Within revTPSS, hexagonal Laves phase LaOs2 is found to have an Os spin moment of 0.00 Bohr magnetons.
Hf3Si2 (P4/mbm) was studied in HSE06, where its formation energy equals -0.86 eV per atom.
Measurements on Co2MnSn (Fm-3m) find a = 6 Å (L21, 298 K). Within rev-vdW-DF2, Heusler Co2MnSn is found to have an a of 5.947 Å.
In the lab, FeCl2 (R-3m) shows an ordered moment of 4.2 μB (for Fe, 4.2 K). lawrencite (FeCl2) (R-3m) was studied in vdW-DF2, where its Fe spin moment equals 3.50 Bohr magnetons.
When B4C (R-3m) is measured, the band gap is 2.09 eV (boron carbide, exact stoichiometry not stated; later revised value). B4C (Cm) (at the r²SCAN equilibrium geometry) was studied in evGW0, where its calculated band gap equals 4.13 eV.
CuMnO2 (C2/m) was studied in HSEsol (remark: in its own antiferromagnetic order), where its magnetic moment per atom equals 0.00 Bohr magnetons per atom.
Measurements on Ag6Mo10O33 (P-1) find a static permittivity of 14 (ceramic, microwave frequency, sintered at 500 °C). Ag6Mo10O33 (P-1) was studied in r²SCAN+D4, where its εs equals 17.5.
As measured, Y3Al5O12 (Ia-3d) has a C44 of 115 GPa (ultrasonic velocities). Within RPBE, YAG (Y3Al5O12) (Ia-3d) is found to have a C33 of 280 GPa, a C44 of 101 GPa and a C66 of 101 GPa.
alpha-P4S3 (Pnma) was studied in HSE06, where its calculated smallest direct gap equals 3.78 eV.
Within HSEsol, KSbSe2 (P-1) is found to have a formation energy of -0.75 eV per atom.
Measurements on BaS (Fm-3m) find a smallest direct gap of 3.94 eV (NaCl structure, 2 K, at X). Within G0W0 from r²SCAN, plus r²SCAN's shift by spin-orbit coupling, NaCl-type BaS (r2SCAN+rVV10 optimized structure) is found to have a calculated smallest direct gap of 3.93 eV.
In the lab, Co2FeGe (Fm-3m) shows a saturation moment per atom of 1.43 μB (L2_1). Within optB86b-vdW, Heusler Co2FeGe is found to have a magnetic moment per atom of 1.38 Bohr magnetons per atom.